rhombohedral MgBe2Zn2S5 in R3m, No. 160, -2% biaxial strain in the (10-10) plane
functional: SevenNet-l3i5 (machine-learned potential)
cell volume per atom: 18.0 Å^3/atom

monoclinic ZnNbVO6 in Cm, No. 8
functional: DFT-HSE06
average nearest-neighbor distance at the 6-coordinate Nb site: 2.013 Å

orthorhombic BeCu2PbSe4 in Ama2, No. 40
functional: DFT-HSE06
DOS near EF (about ±0.4 eV): 0.187 states/eV per atom

tetragonal Pb2HgSeTe2 in I4/mmm, No. 139
functional: LAK
remark: doubtful: it includes the strain energy of another functional's geometry
formation energy per atom: -0.27 eV/atom

triclinic ordered RbAlSe1.5S0.5 in P1, No. 1, at 4 GPa
functional: DFT-r2SCAN
cell volume per atom: 26.4 Å^3/atom

orthorhombic Cu2MnZrS4 in Fmm2, No. 42
functional: DFT-r2SCAN
incompressibility: 74 GPa

triclinic PbAuF5 in P-1, No. 2
functional: DFT-PBEsol
cell volume per atom: 20.6 Å^3/atom

orthorhombic MoO3 in Cmcm, No. 63, -0.5% uniaxial strain along [010]
functional: r2SCAN+rVV10
cell volume per atom: 12.2 Å^3/atom
lab value: unstrained MoO3 (Pnma): volume = 12.69 Å³/atom (diffraction)

B2 VRu in Pm-3m, No. 221, started as P4/mmm
functional: DFT (LDA)
DOS near EF (about ±0.2 eV): 1.568 states/eV per atom
avg. Fermi velocity vF: 3.183 10⁵ m/s
Hill-averaged shear modulus GH: 81.95 GPa
VRH-averaged elastic modulus E: 224.5 GPa
elastic constant C11: 358.2 GPa
elastic constant C12: 251.4 GPa

tetragonal SrAg4Ge3 in P4/mmm, No. 123
functional: DFT-HSE06
formation energy per atom: -0.12 eV/atom

orthorhombic GeSi2O6 in C222, No. 21, -1.6% biaxial strain in the (001) plane
functional: DFT-r2SCAN
unit-cell edge length a: 5.037 Å
lattice constant b: 8.881 Å
unit-cell parameter c: 5.768 Å
ρ: 2.893 g/cm^3
mean nearest-neighbour (NN) spacing: 1.619 Å
shortest Si–neighbor distance in the first coordination shell: 1.602 Å

Y2Ga2Ge2N in I4/mmm
functional: PET-MAD-S 1.6 (machine-learned potential)
formation energy per atom: -0.66 eV/atom

AlMo3 in Fm-3m
functional: DFT-PBEsol
elastic constant C44: 100.1 GPa
Hill-averaged Poisson ratio: 0.375
speed of sound (longitudinal, polycrystalline): 6.037 km/s
polycrystalline shear wave velocity: 2.698 km/s
θD^el: 367.0 K

hexagonal TaN in P63/mmc, No. 194, at 1.5 GPa
functional: MS0
cell volume per atom: 10.6 Å^3/atom
lab value: TaN (P63/mmc) at ambient pressure: volume = 9.89 Å³/atom (diffraction)

triclinic PbHgZn2Te2Se2 in P1, No. 1
functional: DFT-r2SCAN
cell volume per atom: 30.1 Å^3/atom

chalcopyrite ZnGeAs2 in I-42d, No. 122, +2.4% uniaxial strain along [100], other dimensions held
functional: DFT-HSE06
calculated band gap: 0.83 eV
lab value: unstrained ZnGeAs2 (I-42d): band gap = 1.15 eV

BaAuAgGe2 in I-4m2
functional: DFT-HSE06
calculated band gap: 0.00 eV

PtNiCu3Al5 in Cm
functional: PET-OMat-S (machine-learned potential)
cell volume per atom: 14.2 Å^3/atom

rhombohedral UCdO4
functional: DD-RSH-CAM
calculated band gap: 4.52 eV

Mg2AsP7 in P1, -3% uniaxial strain along [001]
functional: PET-OMAD-S (machine-learned potential)
cell volume per atom: 19.4 Å^3/atom

rhombohedral KTlMnSnI6 in R3, No. 146
functional: DFT-r2SCAN
cell volume per atom: 41.2 Å^3/atom

LiTaO3 in R-3c, +6.75% shear strain between [0001] and [1-100]
functional: DFT-HSE06
calculated band gap: 4.67 eV
lab value: unstrained LiTaO3 (R3c): band gap = 4.7 eV

CrTa2Se4 in C2/m, on the lattice of HfTa2Se4
functional: DFT-PBEsol
calculated band gap: 0.00 eV

monoclinic CaMg5ZnCu in C2/c, No. 15
functional: MACE-MPA-0 (machine-learned potential)
formation energy per atom: -0.09 eV/atom

monoclinic Rb2LaYTe4 in P2/m, No. 10
functional: DFT-r2SCAN
remark: doubtful
electron effective mass: 0.54 m₀

rhombohedral KPdF6 in R-3m, No. 166
functional: DFT-r2SCAN
cell volume per atom: 14.3 Å^3/atom

monoclinic ordered Ta0.5Nb0.5VGe0.5Si0.5 in Pm, No. 6
functional: DFT-r2SCAN
ρ: 8.838 g/cm^3
mean nearest-neighbour (NN) spacing: 2.560 Å
unit-cell edge length a: 7.055 Å
lattice constant b: 3.561 Å
unit-cell parameter c: 7.126 Å
lattice parameter β (conventional cell): 90.01 degrees

tetragonal ordered InP0.4As0.2Sb0.4 in I-4m2, No. 119
functional: DFT-PBEsol
remark: without LO-TO splitting
highest Γ-point phonon frequency: 293 cm-1

orthorhombic YPtMn in Pmma, No. 51, on the lattice of YNiMn
functional: PBEsol+DMFT
maximum long-time d-shell magnetic moment in the paramagnetic phase: 0.406 μB
largest equal-time local magnetic moment of any d shell: 1.953 μB
quasiparticle mass enhancement 1/Z: 1.380

orthorhombic BN in Fmm2, No. 42
functional: r2SCAN+rVV10
electron effective mass: 0.45 m₀

tetragonal Ti3Mn2Pd in P4/mmm, No. 123
functional: DFT-PBEsol
DOS near EF (about ±0.2 eV): 0.463 states/eV per atom

trigonal Au3Ag4Pd2In3 in P3m1, No. 156
functional: r2SCAN+rVV10
DOS near EF (about ±0.4 eV): 0.312 states/eV per atom